Within DFT-HSE06, the Co<sub>Ge</sub> defect in orthorhombic GeSe (site fraction 1/16) is found to have a theoretical largest eigenvalue gap in the neighborhood of the Fermi level of 1.437 eV, a theoretical electronic gap between occupied and empty levels of 1.437 eV, a total magnetic moment per cell of 3 μ_B and a maximum site-projected spin moment of 2.529 μ_B. In experiments on undoped GeSe (Pnma), the band gap is 1.2 eV (optical).
Within DFT-r2SCAN, monoclinic Hf<sub>2</sub>NiGe<sub>2</sub>(001) (space group C2/m) (film 8.5 angstroms in thickness) is found to have an average nearest-neighbor distance of 2.527 angstrom, an extent of the slab's atomic coordinates along the surface normal of 6.899 angstrom and a minimum interatomic distance of 2.334 angstrom.
tetragonal Cs<sub>2</sub>SnBr<sub>4</sub>I<sub>2</sub> (space group I4/mmm) was studied in DFT-HSE06, where its E<sub>form</sub> equals -1.3 eV per atom.
CsTl2NbTe2Se2 (space group Fmm2) was studied in PET-OMat-S (machine-learned potential), where its aggregate shear-wave velocity V<sub>S</sub> equals 1.055 km s⁻¹ and its elastic Debye temperature θ<sub>D</sub> equals 104.0 K.
monoclinic CoCr<sub>2</sub>Se<sub>4</sub>(110) (space group C2/m) (film 6.8 angstroms in thickness) was studied in PBEsol+DMFT, where its theoretical bandgap energy equals 0.0 eV.
Within DFT-HSE06, trigonal ordered In<sub>0.5</sub>Al<sub>0.5</sub>P<sub>0.5</sub>Sb<sub>0.5</sub>(11-20) (space group P3m1) (film 4.2 angstroms in thickness) is found to have a surface energy per unit area of 0.4 J/m².
Within DFT-HSE06, a neutral Cu vacancy (10-fold site) in La2Cu6P3 (space group P31m) (33-atom cell, from the pure elements) (remark: doubtful: it includes the strain energy of another functional's geometry) is found to have an energy of formation of 0.5 eV.
The F<sub>O</sub> defect in monoclinic K<sub>4</sub>IrO<sub>4</sub> (space group C2/m) (site fraction 1/16) was studied in DFT-r2SCAN (remark: doubtful), where its total magnetic moment per cell equals 11 μ_B.
orthorhombic ordered Sn<sub>0.375</sub>Ge<sub>0.25</sub>Si<sub>0.375</sub> (space group Pmm2) was studied in WC, where its theoretical electronic gap between occupied and empty levels equals 0.000 eV.
Within DD-RSH-CAM, monoclinic ordered In<sub>0.75</sub>Al<sub>0.25</sub>P<sub>0.75</sub>Sb<sub>0.25</sub> (space group Cm) is found to have a theoretical largest eigenvalue gap in the neighborhood of the Fermi level of 1.030 eV and a theoretical electronic gap between occupied and empty levels of 1.030 eV.
The Fe<sub>Mn</sub> defect in monoclinic MnIn<sub>2</sub>S<sub>2</sub>Se<sub>2</sub> (space group Cm) (site fraction 1/4) was studied in DFT-PBEsol, where its electronic DOS in a window of about ±0.4 eV centered on the Fermi energy equals 0.265 states/eV per atom, its spin polarisation of the electronic states near the Fermi level equals 39.70 %, its total magnetic moment per cell equals 0.658 μ_B and its maximum site-projected spin moment equals 3.880 μ_B.
Within DD-r2SCANH, a neutral O vacancy (4-fold site) in Ba2LuBiO6 (space group C2/m) (30-atom cell) (remark: doubtful: the cell, or its vacuum, may be too small for this result) is found to have a theoretical largest eigenvalue gap in the neighborhood of the Fermi level of 2.736 eV and a theoretical electronic gap between occupied and empty levels of 2.736 eV.